First-principles data

- WS2 (space group P-6m2): LDA+SOC hole mass (harmonic mean over directions) 0.924 m_e [lab value: WS2 (single-layer 2H, P63/mmc): hole mass 0.45 m_e (monolayer, doped, 85 K, ARPES)]